According to GGA-PBEsol, 27R-silicon carbide (space group R3m, #160) (ε_[0001] = +4.5%, uniaxial) has a mean transverse strain of -0.341 %. At the PET-MAD-S 1.6 (machine-learned potential) level, lanthanum niobate (space group P4̄m2, #115) shows a volume of 12 Å³/atom. When LaNbO4 (C2/c) is measured, the volume is 13.95 Å³/atom (diffraction). According to PBEsol+D3(BJ), AuRbC₂N₂ (space group R3̄, #148) (biaxially strained by -1.6% in the (0001) plane) has a computed smallest direct gap of 3.197 eV. According to GGA-PBE, HgGa (space group P2₁3, #198) (ε_[001] = -2%, uniaxial) has a density of 9.630 g/cm³, a mean distance to the nearest neighbour of 2.949 Å, a shortest distance from Ga to its first shell of neighbours of 2.949 Å, a longest distance from Ga to its first shell of neighbours of 3.683 Å and a mean transverse strain of 1.125 %. According to GGA-PBEsol, Lu2InGaSe6 (space group P-6m2) (on the lattice of Sc2InGaSe6) has a mean distance to the nearest neighbour of 2.603 Å and a mean distance from the Lu site to its 6 nearest neighbours of 2.810 Å. At the GGA-PBE level, SnHfPb₂O₆ (space group P4/mmm, #123) (at a pressure of 5 GPa) shows a computed band gap of 2.4 eV. At the r²SCAN level, Si7C (space group P-43m) (-3% biaxial strain in the (001) plane) shows a density of 2.608 g/cm³, a mean distance to the nearest neighbour of 2.101 Å, a shortest distance from C to its first shell of neighbours of 1.984 Å, a longest distance from C to its first shell of neighbours of 1.984 Å and a strain normal to the (001) plane of 2.089 %. At the GGA-PBEsol level, ZrY₂O₅ (space group C2/c, #15) (biaxially strained by +2.25% in the (001) plane) shows a lattice constant a of 11.98 Å, a lattice constant b of 5.611 Å, a lattice constant c of 7.566 Å, a density of 5.053 g/cm³, a mean distance to the nearest neighbour of 2.133 Å and a shortest distance from Zr to its first shell of neighbours of 2.100 Å.